Computed values

Q: What does PET-MAD-S 1.6 (machine-learned potential) give for PtCu₂ (P-3m1, No. 164) ((0001) plane strained biaxially by +1%)?
A: The elastic strain energy is 2.572 meV/atom and the average in-plane stress (σxx + σyy)/2 (tensile > 0) is 3.092 GPa.

Q: What does MACE-MPA-0 (machine-learned potential) give for BCT-ZnO?
A: The average volume per atom is 13.0 A^3/atom.
In experiments on ZnO (P63mc), the volume is 11.90 Å³/atom (293 K, diffraction).